Calculated properties

GW (G0W0@PBE) run on BZrN2Cl in No. 119 finished: calculated minimum direct energy gap = 4.118 eV
PBE+D3 run on 3C-SiC finished: calculated minimum direct energy gap = 4.530 eV [experiment: smallest direct gap 6.0 eV (3C, 298 K)]
DFT (r2SCAN) run on rock-salt NaBr in No. 225, at 1.5 GPa finished: calculated minimum direct energy gap = 5.236 eV [experiment: NaBr (Fm-3m) at ambient pressure: band gap 7.1 eV]
PBE+D3 run on SnSiO4 in No. 51 finished: calculated minimum direct energy gap = 2.386 eV
GW (G0W0@PBE) run on ScInN2 in No. 156, +0.75% biaxial strain in the (0001) plane finished: calculated minimum direct energy gap = 2.117 eV
DFT (r2SCAN) run on CsLi3S2 in No. 164, +1% biaxial strain in the (0001) plane finished: calculated minimum direct energy gap = 3.298 eV
PBEsol+D3(BJ) run on SbSeI in Pnma, +0.5% uniaxial strain along [100] finished: calculated minimum direct energy gap = 1.305 eV
DFT-PBEsol run on PbSi3C4 in No. 25 finished: calculated minimum direct energy gap = 1.140 eV
r2SCAN+rVV10 run on Ga5AlN5P in No. 8, +0.5% uniaxial strain along [010] finished: calculated minimum direct energy gap = 0.286 eV
PBEsol+D3(BJ) run on Ga2AlAs3 in No. 156 finished: calculated minimum direct energy gap = 0.953 eV
hybrid DFT (HSE06) run on YYbAl2O6 in No. 164 (remark: 4f levels left out) finished: calculated minimum direct energy gap = 5.774 eV
HSEsol run on tetragonal BaTiO3 in P4mm, +1.6% biaxial strain in the (100) plane finished: calculated minimum direct energy gap = 3.692 eV [experiment: unstrained BaTiO3 (tetragonal, P4mm): smallest direct gap 3.13 eV (single crystal, 298 K, from k^2 extrapolation, optical absorption edge)]
DFT-PBE run on Y3TaO7 in No. 63, -2% biaxial strain in the (001) plane finished: calculated minimum direct energy gap = 3.643 eV
PBE0@PBE run on In2YAlN4 in No. 6 finished: calculated minimum direct energy gap = 2.617 eV
hybrid DFT (HSE06) run on BaSrHf2O6 in No. 123, at 3 GPa finished: calculated minimum direct energy gap = 5.247 eV
HSE06@PBE run on GeSi3O8 in No. 10, -0.8% uniaxial strain along [100] finished: calculated minimum direct energy gap = 5.943 eV